Ni2 Pt6 Ta1 (C2/m) | DFT-r2SCAN | bulk modulus 257 GPa
Ag2 Al3 Zn1 (P63/mmc) | DFT-r2SCAN | bulk modulus 97 GPa
Pt4GeSi (P4/mmm) | DFT-r2SCAN | bulk modulus 210 GPa
LaY2Ag6 (P6/mmm) | DFT-r2SCAN | bulk modulus 68 GPa
Mg2 Ti1 (P-3m1) | DFT-r2SCAN | bulk modulus 58 GPa
Co1 Fe5 Si2 (P-4m2) | DFT-r2SCAN | bulk modulus 187 GPa
Cd1 Cs1 Se3 Tb1 (Cmcm) | r2SCAN+rVV10 | bulk modulus 27 GPa
Fe1 Ge1 (Pnma) | DFT-r2SCAN | bulk modulus 131 GPa [expt.: Fe1 Ge1 (cubic B20, P213): bulk modulus 130 GPa (295 K, high-pressure synchrotron powder diffraction)]
C2 F1 Y4 (Imma) | DFT-r2SCAN | bulk modulus 84 GPa
hilgardite-type Pb2B5O9Br | DFT-r2SCAN | bulk modulus 74 GPa
Cu1 Sc1 Sr1 Te3 (Cmcm) | r2SCAN+rVV10 | bulk modulus 47 GPa
Y3Ni4B4N3 (I4/mmm) | DFT-r2SCAN | bulk modulus 199 GPa
Mg5Rh4Ir (P4/mmm) | DFT-r2SCAN | bulk modulus 134 GPa
F6 In1 Mn1 Sc1 (P312) | r2SCAN+U | bulk modulus 33 GPa
Fe9 Hf1 Ta2 (R-3m) | DFT-r2SCAN | bulk modulus 182 GPa
La4 N2 P1 (Cmcm) | DFT-r2SCAN | bulk modulus 79 GPa
Al1 Au6 La1 (P4/mmm) | DFT-r2SCAN | bulk modulus 111 GPa
Cr1 Rh1 Ti2 (P4/mmm) | DFT-r2SCAN | bulk modulus 168 GPa
S1 Se1 Zr1 (Pmn21) | r2SCAN+rVV10 | bulk modulus 34 GPa
Fe3 Ga2 Ni3 (Pmmm) | DFT-r2SCAN | bulk modulus 178 GPa
Ba2 O6 Pd1 Zr1 (Fm-3m) | DFT-r2SCAN | bulk modulus 165 GPa
Cu1 O8 W2 Zn1 (P1) | DFT-r2SCAN | bulk modulus 124 GPa
Mo3 Ta4 W2 (P-3m1) | DFT-r2SCAN | bulk modulus 251 GPa
Ca3 S4 Y1 (Cmmm) | DFT-r2SCAN | bulk modulus 70 GPa
In5 Ir2 Mg4 (P2/m) | DFT-r2SCAN | bulk modulus 59 GPa
Cu4 P2 Sr1 (R-3m) | DFT-r2SCAN | bulk modulus 97 GPa
F1 O5 V3 (Pc) | r2SCAN+U | bulk modulus 208 GPa
S3 Sn1 Tl2 (C2/m) | r2SCAN+rVV10 | bulk modulus 28 GPa
Mn1 S6 Ti3 (P-31c) | DFT-r2SCAN | bulk modulus 57 GPa
Nb2 Ni1 S4 (Pnnm) | DFT-r2SCAN | bulk modulus 105 GPa
Ge1 O9 Rb2 Si3 (P63/m) | DFT-r2SCAN | bulk modulus 94 GPa
ordered Hf0.5Zr0.5Rh3 (P4/mmm) | DFT-r2SCAN | bulk modulus 235 GPa